| Compound | Symmetry | Method | Mean atomic volume [Å³ per atom] | lab value |
|---|---|---|---|---|
| MgZrPtZn | F-43m | DFT-r2SCAN | 17.2 | - |
| orthorhombic MgPt2Al2 | Pmmn, orthorhombic | DFT-r2SCAN | 16.6 | - |
| tetragonal KEuAg2Te4 | P4mm, tetragonal | r2SCAN+rVV10 | 28.8 | - |
| YIr2Si2 | I4/mmm | DFT-r2SCAN | 16.4 | YIr2Si2 (P4/nmm): volume 16.12 Å³/atom (293 K, diffraction) |
| rhombohedral Li2CdGeCl6 | R3, rhombohedral | DFT-r2SCAN | 22.1 | - |
| tetragonal Zr2Co2Pd | P4/mbm, tetragonal | DFT-r2SCAN | 16.0 | - |
| La5Rh4Si10 | P4/mbm | DFT-r2SCAN | 19.6 | - |
| Ag3CuF6 | P21/c | r2SCAN+U | 13.4 | - |
| monoclinic TlRhF6 | C2/m, monoclinic | r2SCAN+rVV10 | 13.3 | - |
| trigonal Rb3BaMg2Cl9 | P-3m1, trigonal | r2SCAN+rVV10 | 29.5 | - |
| monoclinic Na2InPuTe4 | P2/m, monoclinic | r2SCAN+rVV10 | 31.2 | - |
| orthorhombic CePdGa3 | Cmcm, orthorhombic | DFT-r2SCAN | 19.3 | - |
| LaAg6Zn6 | Immm | DFT-r2SCAN | 17.2 | - |
| rhombohedral Au6Zn12Ga | R-3, rhombohedral | DFT-r2SCAN | 16.0 | - |
| monoclinic Ba6RhN2Cl3 | C2/m, monoclinic | r2SCAN+rVV10 | 28.8 | - |
| cubic HfIrPtZn | F-43m, cubic | DFT-r2SCAN | 15.9 | - |